First-principles data

Pd substituting for Ni in Ti2Ni (Fd-3m) (1 in 8) was studied in PBEsol, where its density of states within about 0.4 eV of the Fermi energy equals 1.454 states/eV per atom.

Within HSE06, LaRuIn (P31m) is found to have a density of states within about 0.4 eV of the Fermi energy of 0.582 states/eV per atom.

In<sub>Pd</sub><sup>×</sup> in HfPd<sub>2</sub>In (P4/mmm, no. 123) (32-atom cell) was studied in r2SCAN+D3(BJ)-ATM+SOC, where its density of states within about 0.4 eV of the Fermi energy equals 0.397 states/eV per atom.

Within LDA, Cu<sub>Rh</sub> in L12 TiRh<sub>3</sub> (1 in 24) is found to have a density of states within about 0.4 eV of the Fermi energy of 0.893 states/eV per atom.

Hf substituting for Sc in LaScTiIr2 (I-4m2) (1 in 5) was studied in PBEsol (remark: doubtful: the average over energy may be far from the value at the Fermi level itself, and can even change the other way), where its density of states within about 0.4 eV of the Fermi energy equals 0.894 states/eV per atom.

Within PBEsol+SOC, Fe<sub>9</sub>Co<sub>2</sub>Pt (P4/mmm, no. 123) is found to have a density of states within about 0.4 eV of the Fermi energy of 0.735 states/eV per atom, a largest local spin magnetic moment μ<sub>spin</sub> of 2.712 μ_B and a maximum absolute local orbital moment of 0.101 μ_B.

Within r2SCAN, Ge<sub>C</sub> (next to 6 Ti) in Ta<sub>2</sub>Ti<sub>3</sub>C<sub>5</sub> (R-3m, no. 166) (1 in 20) is found to have a density of states within about 0.4 eV of the Fermi energy of 0.271 states/eV per atom.

Within LDA, V<sub>Al</sub><sup>×</sup> in D019 trinickel aluminide (24-atom cell) is found to have a density of states within about 0.4 eV of the Fermi energy of 1.125 states/eV per atom, a spin polarization near the Fermi level of -35.83 %, a net magnetic moment of the simulation cell (spin only) of 5.335 μ_B and a largest local spin magnetic moment μ<sub>spin</sub> of 0.338 μ_B.

Within r2SCAN+SOC, Mg<sub>Ba</sub><sup>×</sup> in BaMg<sub>2</sub>Ag<sub>4</sub>Zn (R-3m, no. 166) (32-atom cell) is found to have a density of states within about 0.4 eV of the Fermi energy of 0.380 states/eV per atom.

Zr<sub>5</sub>Co<sub>2</sub>Ga (I4/mcm, no. 140) was studied in r2SCAN+SOC, where its density of states within about 0.4 eV of the Fermi energy equals 0.997 states/eV per atom.

Within PBEsol, Cd<sub>Pt</sub> in Pt<sub>2</sub>B (P6<sub>3</sub>/mmc, no. 194) (1 in 16) is found to have a density of states within about 0.4 eV of the Fermi energy of 0.435 states/eV per atom.

Cl<sub>S</sub> (site 1 of 3) in TaMoS<sub>3</sub>Se (Cm, no. 8) (1 in 18) was studied in r2SCAN+D3(BJ), where its density of states within about 0.4 eV of the Fermi energy equals 0.428 states/eV per atom.

Cu<sub>Pt</sub> in LiBa<sub>2</sub>PtO<sub>6</sub> (Fm-3m, no. 225) (1 in 4) was studied in r2SCAN, where its density of states within about 0.4 eV of the Fermi energy equals 0.824 states/eV per atom.

NdPdPb<sub>2</sub> (Cmcm, no. 63) was studied in PBEsol (remark: doubtful), where its density of states within about 0.4 eV of the Fermi energy equals 1.864 states/eV per atom.

Within HSE12s, a neutral Ca interstitial in CaMg8Al4 (C2/m) (26-atom cell) is found to have a density of states within about 0.4 eV of the Fermi energy of 0.379 states/eV per atom.

Within PBEsol, Co substituting for Cu (site 3 of 6) in AgCu2 (Cm) (1 in 24) is found to have a density of states within about 0.4 eV of the Fermi energy of 0.373 states/eV per atom, a spin polarization near the Fermi level of -17.78 %, a net magnetic moment of the simulation cell (spin only) of 1.351 μ_B and a largest local spin magnetic moment μ<sub>spin</sub> of 1.400 μ_B.

Within r2SCAN, FeIrO<sub>4</sub> (I4<sub>1</sub>md, no. 109) is found to have a density of states within about 0.4 eV of the Fermi energy of 0.307 states/eV per atom and a largest local spin magnetic moment μ<sub>spin</sub> of 1.445 μ_B.

ZrPdIn2 (P4/mmm) was studied in SCAN+rVV10, where its density of states within about 0.4 eV of the Fermi energy equals 0.418 states/eV per atom.

Within GAM, Zn<sub>Pt</sub> in CrIrPt<sub>2</sub> (P4/mmm, no. 123) (1 in 16) is found to have a density of states within about 0.4 eV of the Fermi energy of 1.080 states/eV per atom, a spin polarization near the Fermi level of 49.42 %, a net magnetic moment of the simulation cell (spin only) of 19.34 μ_B and a largest local spin magnetic moment μ<sub>spin</sub> of 2.829 μ_B.

In experiments on Co4N (Pm-3m), the ordered moment is 1.75 μB (film, for Co, 17 K, polarised neutron reflectivity at 0.5 T). Within r2SCAN, antiperovskite tetracobalt nitride is found to have a density of states within about 0.4 eV of the Fermi energy of 0.872 states/eV per atom, a spin polarization near the Fermi level of -77.88 % and a largest local spin magnetic moment μ<sub>spin</sub> of 2.074 μ_B.

Within HISS+SOC, Zr6Al2P (P-62m) is found to have a density of states within about 0.4 eV of the Fermi energy of 0.582 states/eV per atom.

As measured, PrRuSi (P4/nmm) has an ordered moment of 2.67 μB (for Pr, neutron diffraction). Within r2SCAN, PrRuSi (P4/nmm, no. 129) is found to have a density of states within about 0.4 eV of the Fermi energy of 1.129 states/eV per atom, a spin polarization near the Fermi level of 47.41 % and a largest local spin magnetic moment μ<sub>spin</sub> of 2.112 μ_B.

Mg<sub>3</sub>AgIn<sub>12</sub> (P4/mmm, no. 123) was studied in HISS, where its density of states within about 0.4 eV of the Fermi energy equals 0.326 states/eV per atom.

Within PBEsol, Zn<sub>Ti</sub> in A15 Ti<sub>3</sub>Ir (16.7% Zn) is found to have a density of states within about 0.4 eV of the Fermi energy of 1.055 states/eV per atom.